Calculated properties

With DFT (PBEsol), we obtain for HfGe (space group Fm-3m) (compare: mixture) a GGA-PBEsol atomic volume of 19.35 Å3/atom and an energy of formation ΔE<sub>f</sub> (GGA-PBEsol) of -0.646 eV atom⁻¹.
Calculations on La3AlC (space group Pm-3m) (compare: mixture) with DFT (PBEsol) yield a GGA-PBEsol atomic volume of 27.04 Å3/atom and an energy of formation ΔE<sub>f</sub> (GGA-PBEsol) of -0.157 eV atom⁻¹.
Calculations on GaFe<sub>3</sub>Te<sub>2</sub> (space group #194) (compare: mixture) with DFT (PBEsol) yield a GGA-PBEsol atomic volume of 18.59 Å3/atom, an energy of formation ΔE<sub>f</sub> (GGA-PBEsol) of -0.143 eV atom⁻¹ and a PBEsol max. site moment of 2.20 μB.
With DFT (PBEsol), we obtain for KMnO4 (space group Pnma) (compare: mixture) a GGA-PBEsol atomic volume of 15.82 Å3/atom and an energy of formation ΔE<sub>f</sub> (GGA-PBEsol) of -1.552 eV atom⁻¹. In experiments on it, the volume is 16.20 Å³/atom (diffraction) and the formation enthalpy is -813 kJ/mol (298 K).
Calculations on V<sub>6</sub>Sc<sub>4</sub>C<sub>9</sub> (space group #8) (compare: mixture) with DFT (PBEsol) yield a GGA-PBEsol atomic volume of 10.35 Å3/atom and an energy of formation ΔE<sub>f</sub> (GGA-PBEsol) of -0.543 eV atom⁻¹.
With DFT (PBEsol), we obtain for Zn<sub>4</sub>Pd<sub>7</sub>Hf<sub>4</sub> (space group #215) (compare: mixture) a GGA-PBEsol atomic volume of 16.37 Å3/atom and an energy of formation ΔE<sub>f</sub> (GGA-PBEsol) of -0.585 eV atom⁻¹.
With DFT (PBEsol), we obtain for Ni<sub>23</sub>Y<sub>6</sub> (space group #225) (compare: mixture) a GGA-PBEsol atomic volume of 13.49 Å3/atom, an energy of formation ΔE<sub>f</sub> (GGA-PBEsol) of -0.321 eV atom⁻¹ and a PBEsol max. site moment of 0.26 μB.
Calculations on Al<sub>2</sub>Ni<sub>10</sub>Y<sub>5</sub> (space group #44) (compare: mixture) with DFT (PBEsol) yield a GGA-PBEsol atomic volume of 15.82 Å3/atom and an energy of formation ΔE<sub>f</sub> (GGA-PBEsol) of -0.454 eV atom⁻¹.
Calculations on PbIn<sub>3</sub>AuNa (space group #63) (compare: mixture) with DFT (PBEsol) yield a GGA-PBEsol atomic volume of 25.16 Å3/atom and an energy of formation ΔE<sub>f</sub> (GGA-PBEsol) of -0.185 eV atom⁻¹.
With DFT (PBEsol), we obtain for Cu<sub>18</sub>Mg<sub>4</sub>LaBa (space group #187) (compare: mixture) a GGA-PBEsol atomic volume of 14.67 Å3/atom and an energy of formation ΔE<sub>f</sub> (GGA-PBEsol) of -0.095 eV atom⁻¹.
With DFT (PBEsol), we obtain for Fe<sub>2</sub>VSc (space group #225) (compare: elements) a GGA-PBEsol atomic volume of 12.61 Å3/atom, an energy of formation ΔE<sub>f</sub> (GGA-PBEsol) of -0.131 eV atom⁻¹ and a PBEsol max. site moment of 0.00 μB.
Calculations on SnInI<sub>4</sub> (space group #1) (compare: mixture) with DFT (PBEsol) yield a GGA-PBEsol atomic volume of 43.83 Å3/atom and an energy of formation ΔE<sub>f</sub> (GGA-PBEsol) of -0.430 eV atom⁻¹.